1. Cd₂SbVAs₄ (space group No. 25): r2SCAN meta-GGA (remark: without LO-TO splitting) highest phonon wavenumber at q = 0 (without LO–TO splitting) 335 1/cm
2. Hf3MoTi2N6 (space group C2/m): optB88-vdW N(E) within ~0.4 eV of E_F 0.441 states/eV per atom
3. pyrite-type PdSb₂: GGA-PBEsol volume per atom 22.5 A^3/atom; vs observed: volume = 22.51 Å³/atom (diffraction)
4. Ge₃Si (space group No. 115), +1% uniaxial strain along [001]: rev-vdW-DF2 elastic strain energy 0.680 meV/atom, σ (uniaxial, tension positive) 0.953 GPa
5. In2GaAl3P2N4 (space group P1), +2.4% biaxial strain in the (001) plane: rev-vdW-DF2 electron effective mass 0.13 m0
6. gadolinium nickel boride Gd₂Ni₅B₄ (space group No. 12): PBE+U lattice parameter a 9.781 Å, cell length b 5.038 Å, unit cell dimension c 6.732 Å, β angle of the conventional unit cell 126.4 degrees
7. tungsten sulfide WS₂ (space group No. 194), +3.6% biaxial strain in the (0001) plane: PBE+D3(BJ) (remark: without LO-TO splitting) highest phonon wavenumber at q = 0 (without LO–TO splitting) 420 1/cm; vs observed: WS2 (P63/mmc): highest zone-centre phonon = 438 cm⁻¹ (at 300 K, by infrared reflectance, on a pressed pellet)
8. RuPdZnPb (space group P4mm), +0.8% biaxial strain in the (001) plane: GGA-PBEsol volume per atom 16.2 A^3/atom
9. hafnium zirconium selenide Hf₃ZrSe₈ (space group No. 121): GGA-PBEsol volume per atom 23.1 A^3/atom
10. elpasolite AgCs₂SbCl₆: LAK E_f -1.62 eV/atom
11. tungsten molybdenum selenide WMoSe₄, isolated sheet: r2SCAN meta-GGA conduction band minimum below the vacuum level 3.89 eV
12. rubidium gallium fluoride RbGaF₄ (space group No. 119): HSE06@PBE computed electronic band gap 8.01 eV
13. intermetallic CoAg₃Cu₂Sn₆ (space group No. 164): r2SCAN meta-GGA N(E) within ~0.4 eV of E_F 0.435 states/eV per atom
14. rock-salt InTe, -2.4% biaxial strain in the (001) plane: PBE+D3(BJ) N(E) within ~0.2 eV of E_F 0.415 states/eV per atom, mean carrier speed at the Fermi energy 10.24 10⁵ m/s, elastic strain energy 11.97 meV/atom, mean biaxial stress (tension positive) -2.698 GPa
15. InGaPAs (space group R3m): revPBE (remark: doubtful: it includes the strain energy of another functional's geometry) E_f -0.24 eV/atom
16. LiNbO3-type FeInO₃, +2% biaxial strain in the (11-20) plane, other dimensions held: GGA-PBEsol (remark: not the ground state; doubtful) elastic strain energy 7.195 meV/atom, mean biaxial stress (tension positive) 4.174 GPa
17. molybdenum telluride MoTe₂, isolated sheet: GGA-PBEsol computed minimum direct energy gap 1.205 eV
18. HfMoN2 (space group P-3m1), -1.6% biaxial strain in the (10-10) plane: GGA-PBE unit cell dimension c 5.714 Å, volumetric mass density 11.62 g/cm³, average nearest-neighbor distance 2.213 Å, shortest Mo–neighbor distance in the first coordination shell 2.201 Å, maximum first-shell bond length around molybdenum 2.205 Å, (101̄0) out-of-plane strain 1.175 %
19. ZrC (space group P-6m2): GGA-PBE energy relative to the rock-salt phase 729.4 meV/atom
20. molybdenum oxide MoO₃, isolated sheet: HSE06 hybrid DFT conduction band minimum below the vacuum level 6.44 eV
21. indium gallium oxide InGaO₂ (space group No. 194), on the lattice of InAlO2: GGA-PBEsol computed electronic band gap 0.00 eV
22. indium gallium antimonide InGaSb₂ (space group No. 156): GGA-PBE lattice parameter a 4.533 Å, unit cell dimension c 7.476 Å, volumetric mass density 5.344 g/cm³, average nearest-neighbor distance 2.745 Å, shortest In–neighbor distance in the first coordination shell 2.823 Å, maximum first-shell bond length around indium 2.872 Å
23. ilmenite-type ZnSiO₃: rigid-ion Morse (force field) relative energy vs. the Cm polymorph -91.17 meV/atom
24. SnMoSe4 (space group P-3m1), at 3 GPa: r2SCAN+rVV10 N(E) within ~0.4 eV of E_F 0.235 states/eV per atom
25. SiGe₇ (space group No. 215): HSE06 hybrid DFT computed minimum direct energy gap 0.721 eV
26. gamma-Sn₃N₄: GGA-PBEsol (remark: doubtful: the result may owe much to the strain of another method's geometry) computed electronic band gap 0.78 eV; vs observed: band gap = 1.6 eV (γ, spinel, direct, approximate)
27. intermetallic MnPtNi₆ (space group No. 123): PET-OMat-S (machine-learned potential) modulus of rigidity (Hill average) 85.03 GPa, VRH Young's modulus 220.9 GPa, C11 251.3 GPa, C12 154.6 GPa, C13 146.5 GPa, C33 250.7 GPa
28. barium zirconium titanium oxide Ba₂ZrTiO₆ (space group No. 123), +2.4% biaxial strain in the (001) plane, other dimensions held: GGA-PBEsol (remark: doubtful) harmonic mean of the directional hole effective masses 1.256 m0, elastic strain energy 18.25 meV/atom
29. zirconium hafnium oxide ZrHfO₄ (space group No. 14), on the lattice of ZrTiO4: r2SCAN meta-GGA electron effective mass 0.68 m0
30. tin platinum sulfide SnPtS₄, isolated sheet, +1% biaxial strain in its plane: GGA-PBE computed electronic band gap 1.30 eV
31. lanthanum lutetium oxide LaLuO₃ (space group No. 194), at 4 GPa: GGA-PBEsol relative enthalpy ΔH vs. the R3̄c polymorph 8.37 meV/atom
32. NbMo (space group Cmm2), -1.5% biaxial strain in the (001) plane: DFT-LDA computed electronic band gap 0.00 eV